Within DFT-PBE, tetragonal Nd10OSe14 [I4_1/acd, no. 142] is found to have a lattice parameter a of 15.757 angstrom and a unit-cell parameter c of 20.839 angstrom. Experiment gives it a = 15.598, c = 20.629 Å (293 K, diffraction).

skutterudite iridium triarsenide was studied in r2SCAN0, where its B0 equals 160 GPa. Experimentally, IrAs3 (Im-3) has a bulk modulus of 150 GPa (skutterudite).

Within vdW-DF3-opt2, LaPO4 [P21/c] is found to have a mean atomic volume of 12.8 Å3/atom. As measured, LaPO4 (P21/c) has a volume of 12.66 Å³/atom (diffraction).

Within rev-vdW-DF2, TeI4 [I41/amd] is found to have an E_f of -0.10 eV atom⁻¹. In the lab, TeI4 (phase not stated) shows a formation enthalpy of -42.16 kJ/mol (298.15 K, e.m.f.).

half-Heusler ZrCoSb [F-43m] was studied in B3LYP, where its lattice parameter a equals 6.112 angstrom. In experiments on it, a = 6.068 Å (MgAgAs type (half-Heusler)).

rhombohedral sodium metaborate [R-3c, no. 167] was studied in revTPSS, where its lattice parameter a equals 11.940 angstrom and its unit-cell parameter c equals 6.481 angstrom. When NaBO2 (R-3c) is measured, a = 11.925, c = 6.439 Å (X-ray diffraction).

tetragonal ZrAu2 [I4/mmm, no. 139] was studied in revPBE, where its spin moment at the Zr site equals 0.12 μ_B.

C15 HfCo2 [Fd-3m, no. 227] was studied in DFT-PBEsol, where its lattice parameter a equals 6.773 angstrom. Experimentally, HfCo2 (Fd-3m) has a = 6.898 Å (diffraction).